Simulation summary

crystal; symmetry; system; theory; remark; calculated band gap [eV]; experiment
rhombohedral Ba2Au2Te2S; R-3m; -; GGA-PBE; -; 0.00; -
cubic Os2HfGe; Fm-3m; -; HSE; -; 0.00; -
monoclinic BaSc2F8; C2; -; PBE0; -; 9.71; -
rhombohedral Na2TaSbO6; R-3; -; HSE; -; 4.90; -
tetragonal Lu2TaO4(AsO4); I-4m2; -; HSE; -; 5.90; -
RuO2F; C2/c; -; HSE; -; 0.58; -
rhombohedral molybdenum ditelluride; R-3m; -; HSE; -; 1.26; MoTe2 (2H, P63/mmc): band gap = 1.0 eV
trigonal Ni2Be2As; P-3m1; -; GGA-PBE; -; 0.00; -
monoclinic mercury(I) oxide; C2/c; -; r2SCAN+rVV10; -; 1.01; -
triclinic PtGeI4Br2; P1; -; rev-vdW-DF2; -; 0.60; -
rhombohedral Ni3HgPbS2; R-3m; -; r²SCAN; -; 0.00; -
orthorhombic vanadium(III) oxyfluoride; Fddd; -; GGA-PBE; -; 0.00; -
orthorhombic MgBe2O3; Pbcn; -; HSE; -; 6.96; -
rhombohedral CaPb2Sb2; R-3m; -; HSE; -; 0.00; -
hexagonal Mg4OF6; P63mc; -; r2SCAN+rVV10; -; 5.16; -
TlTaO3; R3m; -; r²SCAN; -; 1.62; -
tetragonal TmOBr; P4/nmm; -; HSE; 4f levels left out; 5.72; -
rhombohedral La2TiVO6; R-3; -; HSE; -; 1.82; -
tetragonal CsScTe2; I-42d; -; HSEsol; -; 2.92; -
KLiOs2O6; C2/m; -; r²SCAN; -; 1.01; -
triclinic Rh2TeBr5; P-1; -; HSE; -; 1.76; -
monoclinic Ca2Ge3O8; C2/m; -; HSE; -; 5.09; -
tetragonal LaRuSn; P4/nmm; -; r²SCAN; -; 0.00; -
orthorhombic CsPt2AuSe4; Cmmm; -; HSE; -; 0.84; -
triclinic CsPbO(CO3); P1; -; r²SCAN; -; 0.98; -
trigonal LiCAF; P312; -; HSE; -; 10.20; LiCaAlF6 (P-31c): optical gap = 11.07 eV (VUV absorption edge at 112 nm)
rhombohedral SrZrN2; R-3m; -; HSE; -; 1.17; -
triclinic potassium pyrosulfate; P1; -; HSE; -; 7.30; -
hexagonal Mn2CuPSe; P-6m2; -; r²SCAN; -; 0.00; -
cubic BaGeSi; P213; -; GGA-PBE; -; 0.09; -
LuPtSi; Pnma; -; GGA-PBE; -; 0.00; -
trigonal Mg5S4Br2; P3m1; no spin; r2SCAN+rVV10; -; 1.51; -